Calculated properties

Q: What does PET-OMat-S+D3(BJ) (machine-learned potential) give for the (110) surface plane of tetragonal GaAgS2 (d_slab = 4.1 Å)?
A: The surface energy is 0.51 J/m2.

Task: estimate the PET-OMat-S (machine-learned potential) result for Nb3CN2 (Amm2).
Answer: formation energy from the elements -0.86 eV per atom

Q: What does SCAN give for NbTaC (Cm, #8)?
A: The density of electronic states g(E) within roughly 0.4 eV on either side of the Fermi level is 0.391 states/eV per atom.

Measurements on NbN (Fm-3m) find a volume of 10.52 Å³/atom (diffraction).
Task: estimate the MACE-MPA-0 (machine-learned potential) result for zinc-blende NbN (F-43m, #216).
Answer: cell volume per atom 13.0 Å^3/atom